{"compound": "SrZrPt2", "space_group": "P4/mmm, No. 123", "method": "PBEsol", "remark": "doubtful", "average vF [10⁵ m/s]": 4.610}
{"compound": "hexagonal diamond Sn", "space_group": "P63/mmc", "method": "PET-OMAD-S (machine-learned potential)", "cell volume per atom [Å3/atom]": 34.8, "lab value": "Sn (I41/amd): volume = 27.05 Å³/atom (diffraction)"}
{"compound": "CaIr2SiGe", "space_group": "I4mm, No. 107", "system": "(100)-plane biaxial strain: +1%", "method": "HSE06", "average DOS within approximately ±0.2 eV of the Fermi level [states/eV per atom]": 0.209, "elastic strain energy [meV atom⁻¹]": 2.842, "average in-plane normal stress (+ tensile, − compressive) [GPa]": 2.619}
{"compound": "YLuRu4Ge2Si2", "space_group": "Amm2, No. 38", "method": "r2SCAN", "cell volume per atom [Å3/atom]": 16.8}
{"compound": "delafossite PtCoO2", "system": "(0001)-plane biaxial strain: +1.2%", "method": "HSE06", "remark": "without LO-TO splitting", "highest phonon wavenumber at q = 0 (without LO–TO splitting) [1/cm]": 770, "lab value": "unstrained PtCoO2 (delafossite, R-3m): highest zone-centre phonon = 728 cm⁻¹ (A1g, highest of Raman-active modes only, Raman scattering)"}
{"compound": "3R-tantalum disulfide", "system": "(0001)-plane biaxial strain: +2%", "method": "rVV10", "frequency of the lowest Γ-point optical mode (negative values denote imaginary frequencies) [1/cm]": 204.5}
{"compound": "MnSc2O", "space_group": "R3m, No. 160", "method": "PBEsol", "elastic modulus C12 [GPa]": 71.36, "elastic modulus C13 [GPa]": 42.02, "elastic modulus C33 [GPa]": 222.7, "elastic modulus C44 [GPa]": 51.29, "largest local spin magnetic moment μ_spin [Bohr magnetons]": 3.030, "polycrystalline Poisson's ratio ν (Hill average)": 0.248}
{"compound": "Ba3Ga2O6", "space_group": "I4/mmm, No. 139", "method": "SevenNet-0 (machine-learned potential)", "elastic modulus C44 [GPa]": 43.22, "polycrystalline Poisson's ratio ν (Hill average)": 0.309, "longitudinal wave speed cL in a polycrystal [km s⁻¹]": 5.046, "vt (polycrystal) [km s⁻¹]": 2.651, "Debye temperature derived from elastic moduli [K]": 349.4}
{"compound": "WAu2Ag", "space_group": "P4/mmm, No. 123", "method": "PBEsol", "remark": "without LO-TO splitting", "highest phonon wavenumber at q = 0 (without LO–TO splitting) [1/cm]": 170}
{"compound": "BeCu2SiTe4", "space_group": "I-42m, No. 121", "method": "r2SCAN+rVV10", "electron band mass [m₀]": 0.25}
{"compound": "Ti2Bi", "space_group": "I4/mmm, No. 139", "method": "rMS-RPBEl", "enthalpy of formation [eV atom⁻¹]": -0.20}
{"compound": "cubic double perovskite strontium aluminum niobate", "system": "(110)-plane biaxial strain: +0.5%", "method": "GLLB-SC", "calculated min. direct gap [eV]": 5.406}
{"compound": "GaPbIO6", "space_group": "P312", "system": "-0.5% biaxial strain in the (0001) plane", "method": "SCAN", "cell volume per atom [Å3/atom]": 13.8}
{"compound": "Ba4SiGeS4Se4", "space_group": "Pm", "method": "AM05", "calculated min. direct gap [eV]": 2.183}
{"compound": "TiV5W2", "space_group": "I4/mmm", "method": "LDA", "cell volume per atom [Å3/atom]": 13.6}
{"compound": "BaSrZn", "space_group": "P4/mmm", "method": "r2SCAN+SOC", "average DOS within approximately ±0.2 eV of the Fermi level [states/eV per atom]": 0.905}
{"compound": "In7N2P4As", "space_group": "R3m, No. 160", "method": "r2SCAN", "remark": "without LO-TO splitting", "highest phonon wavenumber at q = 0 (without LO–TO splitting) [1/cm]": 516}
{"compound": "Nb10SnPb", "space_group": "C2/m, No. 12", "method": "r2SCAN", "average DOS within approximately ±0.4 eV of the Fermi level [states/eV per atom]": 0.781}
{"compound": "SrZn5", "space_group": "P6/mmm, No. 191", "method": "vdW-DF2", "enthalpy of formation [eV atom⁻¹]": -0.25}
{"compound": "wolframite-type nickel molybdate", "space_group": "P2/c, No. 13", "method": "MACE-MPA-0+D3(BJ) (machine-learned potential)", "remark": "not the ground state", "frequency of the lowest Γ-point optical mode (negative values denote imaginary frequencies) [1/cm]": 103.0}
{"compound": "AgCd2InS4", "space_group": "I-42m, No. 121", "system": "(001)-plane biaxial strain: -4.5%", "method": "PBEsol", "calculated min. direct gap [eV]": 0.543}
{"compound": "BaPtCd3", "space_group": "I4mm, No. 107", "system": "in the unit cell of BaPtIn3", "method": "PBEsol", "calculated bandgap [eV]": 0.00}
{"compound": "Zn6SnO8", "space_group": "Fm-3m, No. 225", "method": "PBEsol", "bulk modulus [GPa]": 152}
{"compound": "delafossite YCuO2", "space_group": "R-3m, No. 166", "system": "under uniaxial strain of +2% in the [11-20] direction, other dimensions fixed", "method": "HISS", "calculated bandgap [eV]": 4.45, "lab value": "unstrained YCuO2 (phase not stated): optical gap = 3.5 eV"}